According to PET-OMat-S (machine-learned potential), O4SiZr (No. 14) (at a pressure of 3 GPa) has an atomic volume of 10.2 Å^3/atom. When O4SiZr (I41/amd) at ambient pressure is measured, the volume is 10.93 Å³/atom (diffraction).
According to GGA-PBEsol, wurtzite ZnS (P63mc) has an orientationally averaged effective hole mass (harmonic average) of 0.438 mₑ. In the lab, it shows a hole mass of 0.49 m_e (in the basal plane, top).
At the GFN1-xTB (tight binding) level, Mo4S7Se (No. 8) (uniaxially strained by +1.5% along [010]) (remark: doubtful: it relaxed to a cell whose proportions differ from the given one's by over 8%) shows an atomic volume of 18.4 Å^3/atom.
According to GGA-PBEsol, CNb3S2 (No. 164) has an atomic volume of 14.0 Å^3/atom.
According to GGA-PBE, Co3Fe2GeY5 (No. 63) has a formation enthalpy of -0.26 eV atom⁻¹.
At the mBJ level, Ga5N6Sc (No. 146) shows an electron effective mass m* of 0.28 mₑ.
According to GGA-PBE, CeNiSn (No. 194) has an atomic volume of 23.0 Å^3/atom. When CeNiSn (Pnma) is measured, the volume is 21.77 Å³/atom (diffraction).
According to GGA-PBE, Ag3Sn (Pm-3m) has an elastic-constant Debye temperature TD of 183.8 K.
At the r²SCAN level, InN2Sc (No. 123) shows a single-crystal elastic constant C33 of 317.0 GPa and a single-crystal elastic constant C44 of 140.7 GPa.
At the PBE+rVV10L level, SSeSn2 (No. 25) ((001) plane strained biaxially by -2%) shows an atomic volume of 25.5 Å^3/atom.
According to AM05, 4H-silicon carbide (No. 186) (starting from P63mc structure 2) has an atomic volume of 10.4 Å^3/atom. Experiment gives SiC (R3m) a volume of 10.34 Å³/atom (diffraction).
At the GGA-PBE level, ilmenite cobalt metatitanate ((10-10) plane strained biaxially by +3%) shows a magnetization M of 0.60 μB/atom.